Computed values

[PBE+U] Gd2ZnPtO6 (P21/c): V/N = 12.3 Å^3/atom
[rev-vdW-DF2] tungsten(IV) oxide (R3m): V/N = 11.3 Å^3/atom [measured: WO2 (P21/c): volume = 11.09 Å³/atom (diffraction)]
[PET-OMAD-S (machine-learned potential)] Ta2WCN2 (Amm2): V/N = 11.2 Å^3/atom
[r²SCAN+rVV10] ordered HfS1.5Te0.5 (P3m1): V/N = 24.0 Å^3/atom